Benchmark for GeSe2 (I-42d)

Lattice constant a
- calculated, r2SCAN: 5.957 Å
- calculated, PBE: 6.056 Å
- calculated, HSE06: 6.011 Å
- lab: 5.731 Å (powder X-ray diffraction)

Lattice constant c
- calculated, r2SCAN: 9.535 Å
- calculated, HSE06: 9.521 Å
- calculated, PBE: 9.648 Å
- lab: 9.691 Å (powder X-ray diffraction)